Nd2O2Se (P-3m1): theory against experiment

Lattice constant c. Calculations give 6.921 Å with DFT-PBEsol and 6.999 Å with DFT-PBE. Measurements give 6.985 Å (hexagonal La2O3 type).

Volume. Calculations give 19.27 Å³/atom with PET-OMat-S+D3(BJ) (machine-learned potential), 18.82 Å³/atom with HSE06+D3, 19.4 Å³/atom with optB86b-vdW, 19.75 Å³/atom with PET-OMat-S (machine-learned potential), 19.33 Å³/atom with DFT-PBE, 19.64 Å³/atom with MACE-MPA-0 (machine-learned potential), 19.03 Å³/atom with r2SCAN+D3(BJ), 19.57 Å³/atom with DFT (r2SCAN) and 18.41 Å³/atom with DFT-PBEsol. Experiment gives 19.12 Å³/atom (diffraction).

Lattice constant a. Calculations give 3.993 Å with DFT-PBE and 3.919 Å with DFT-PBEsol. In the lab it is 3.975 Å (hexagonal La2O3 type).